Formula & Symmetry & System & Functional & Remark & Average volume per atom [Å³/atom] & measured \\
\hline
indium gallium aluminum oxide In$_2$GaAlO$_4$ & I$\bar{4}$, tetragonal & - & r²SCAN & - & 15.3 & - \\
D019 Ti$_3$In & P6$_3$/mmc, hexagonal & - & r²SCAN & - & 18.0 & - \\
cesium bismuth sulfide CsBiS$_2$ & R3m, rhombohedral & - & HSE06 & - & 30.6 & - \\
Ba2Ir2Al7Cd & P2/m & - & r²SCAN & - & 22.4 & - \\
francium copper silver antimonide Fr$_3$CuAg$_2$Sb$_2$ & C2/m, monoclinic & - & HSE06 & - & 39.3 & - \\
intermetallic Co$_2$Au$_6$Ni & Fmmm, orthorhombic & - & EAM (force field) & - & 15.0 & - \\
aluminium monotelluride (AlTe) & C2/m, monoclinic & - & rev-vdW-DF2 & - & 31.4 & - \\
BaPdZn3 & Pm-3m & at 2 GPa & WC & - & 22.2 & - \\
intermetallic NiCu$_{10}$Al$_3$ & P3m1, trigonal & - & r²SCAN & - & 12.1 & - \\
intermetallic Zr$_6$MnAu & Pmmm, orthorhombic & - & r²SCAN & - & 20.6 & - \\
magnesium scandium oxide MgSc$_2$O$_4$ & Cmce, orthorhombic & - & SevenNet-l3i5 (machine-learned potential) & - & 11.8 & - \\
rhombohedral sulphur & - & +1.5% biaxial strain parallel to (0001) & LDA & - & 20.7 & unstrained S (R-3): volume 24.10 Å³/atom (diffraction) \\
Zr$_3$PO & R$\bar{3}$, rhombohedral & 62% unlike-species pairs, R$\bar{3}$ ordering & r²SCAN & - & 17.5 & - \\
zirconium gallium selenide Zr$_2$GaSe$_4$ & P2/m, monoclinic & - & MACE-MPA-0 (machine-learned potential) & - & 26.0 & - \\
Fe3Pt12Al & P4/mmm & +1.5% biaxial strain in the (001) plane & HSE06 & doubtful & 14.8 & - \\
α-trizinc diphosphide & P4$_2$/nmc, tetragonal & +1.2% [001] uniaxial strain & r²SCAN & - & 18.3 & unstrained Zn3P2 (P42/nmc): volume 18.59 Å³/atom (diffraction) \\
Sr$_4$PSbICl & P$\bar{1}$, triclinic & P2/m ordered phase & SevenNet-l3i5+D3(BJ) (machine-learned potential) & - & 33.9 & - \\
CS$_{14}$ & R$\bar{3}$m, rhombohedral & +1.5% biaxial strain parallel to (0001) & rVV10 & - & 25.9 & unstrained CS14 (R-3m): volume 25.30 Å³/atom (diffraction) \\
intermetallic Mo$_3$Co$_2$Ni & P$\bar{6}$m2, hexagonal & - & HSE06 & doubtful & 13.5 & - \\
magnesium zinc telluride MgZn$_2$Te$_3$ & Cm, monoclinic & - & MACE-MPA-0 (machine-learned potential) & - & 31.4 & - \\
iridium nickel silicide Ir$_3$NiSi$_2$ & Ibam, orthorhombic & - & MACE-MPA-0 (machine-learned potential) & - & 14.5 & - \\
tin zinc telluride Sn$_3$ZnTe$_4$ & R$\bar{3}$m, rhombohedral & - & r²SCAN & - & 29.9 & - \\
zirconium titanium gallium oxide ZrTi$_5$Ga$_2$O$_2$ & Amm2, orthorhombic & - & PBEsol & - & 13.7 & - \\
intermetallic Ti$_7$Fe$_4$Co$_2$ & C2/m, monoclinic & - & r²SCAN & doubtful & 14.0 & - \\